zinc-blende SnC (F-43m), (110) surface, 5.4 Å film, hydrogen-capped by PBE → CBM depth below vacuum 2.4 eV
Sb3GaSe2Te4 (Cm, monoclinic), two-dimensional (2D) nanosheet, 1-layer-thick film by PBEsol (remark: doubtful) → CBM depth below vacuum 4.6 eV
perovskite LaRhO3(001) surface, 5.4 Å thick layer by PBEsol → CBM depth below vacuum 4.2 eV
PbSnO2 (P4mm, tetragonal), two-dimensional (2D) nanosheet, 1-layer-thick film by HSE06@PBE (remark: doubtful) → CBM depth below vacuum 1.6 eV
Li2HOI(001) surface (Pnma, orthorhombic), 6.6 Å thick layer by PBE → CBM depth below vacuum 2.1 eV
ordered GaSe0.5S0.5 (P-3m1, trigonal), two-dimensional (2D) nanosheet, 2L by vdW-DF-C09 → CBM depth below vacuum 3.9 eV
ordered Ge0.75Sn0.25(11-20) surface (P3m1, trigonal), film thickness: 4.2 Å, termination: H by PBEsol → CBM depth below vacuum 2.9 eV
In2GaAs3 (I-4m2), (100) surface, 4.2 Å film by optB88-vdW → CBM depth below vacuum 3.9 eV
β-Ga2O3(100) surface (C2/m, monoclinic), 12.1 Å thick layer by revPBE+D3(BJ) → CBM depth below vacuum 5.0 eV; vs observed: electron affinity 4 eV (single crystal, (100) face, photoemission spectroscopy)
WMoSTe3 (Cm), sheet, 1 layer by vdW-DF-cx (remark: doubtful) → CBM depth below vacuum 4.2 eV
ordered In0.4Al0.6P(100) surface (Imm2, orthorhombic), 6.0 Å thick layer by PBEsol → CBM depth below vacuum 4.9 eV
In2GaAsP2(010) surface (Cc, monoclinic), 18.5 Å thick layer by r2SCAN+D3(BJ) → CBM depth below vacuum 4.0 eV
rhombohedral GeSe (R3m), sheet, 1 layer by HSE06 (remark: doubtful) → CBM depth below vacuum 3.6 eV; vs observed: GeSe (Pnma): electron affinity 4.27 eV (ionisation energy less the band gap)
chalcopyrite ZnGeAs2(110) surface (I-42d, tetragonal), 4.1 Å thick layer by PBEsol → CBM depth below vacuum 4.4 eV; vs observed: ZnGeAs2 (chalcopyrite, I-42d): electron affinity 4.2 eV
BaSeS3(100) surface (P2_1/m, monoclinic), 16.3 Å thick layer by PBE+D3 → CBM depth below vacuum 3.7 eV
CaH4CdO4, two-dimensional (2D) nanosheet by PBE+D3(BJ) → CBM depth below vacuum 1.7 eV